Computed values

NaCaIrH₆ [F4̄3m, cubic], Ir_Na[0] center, supercell size: 72 atoms by HSE06 => calculated maximum gap around the Fermi energy 2.293 eV, calculated energy gap between occupied and unoccupied states 2.293 eV, net spin magnetisation per cell 2 μB, largest single-site spin moment (m_max) 0.851 μB
ScGaN2 [Cm], Al substituting for Ga (site 2 of 2), 1 in 8 by HSE06 => calculated maximum gap around the Fermi energy 3.106 eV, calculated energy gap between occupied and unoccupied states 3.106 eV
chalcopyrite-type AgFeS₂, v_S[0] center, supercell size: 40 atoms by r2SCAN+rVV10 => calculated maximum gap around the Fermi energy 0.841 eV, calculated energy gap between occupied and unoccupied states 0.841 eV [measured: AgFeS2 (I-42d): band gap 0.88 eV (nanostructure, optical measurements on nanowire ensembles)]
MgZn₂WO₆ [R3, rhombohedral], Hᵢ[0] center, supercell size: 40 atoms by HSE06 => calculated maximum gap around the Fermi energy 3.043 eV, calculated energy gap between occupied and unoccupied states 0.942 eV, net spin magnetisation per cell 1 μB, largest single-site spin moment (m_max) 0.502 μB
Sr₂MnGe₂O₇ [P4̄2₁m, tetragonal] by r2SCAN+rVV10 => calculated maximum gap around the Fermi energy 1.532 eV, calculated energy gap between occupied and unoccupied states 1.532 eV [measured: band gap 3.5 eV (powder, diffuse reflectance)]
CuSn2GaO4 [C2/m], S substituting for O (next to 1 Ga and 3 Sn), 1 in 16 by HSE06 => calculated maximum gap around the Fermi energy 1.826 eV, calculated energy gap between occupied and unoccupied states 1.826 eV
Ta₂GeO₆ [Cc, monoclinic], Se_O center (site 4 of 6), 1-in-24 replacement by TM => calculated maximum gap around the Fermi energy 2.060 eV, calculated energy gap between occupied and unoccupied states 2.060 eV
α-NiMoO₄ [C2/m, monoclinic] by MVS => calculated maximum gap around the Fermi energy 2.025 eV, calculated energy gap between occupied and unoccupied states 2.025 eV [measured: band gap 2.2 eV]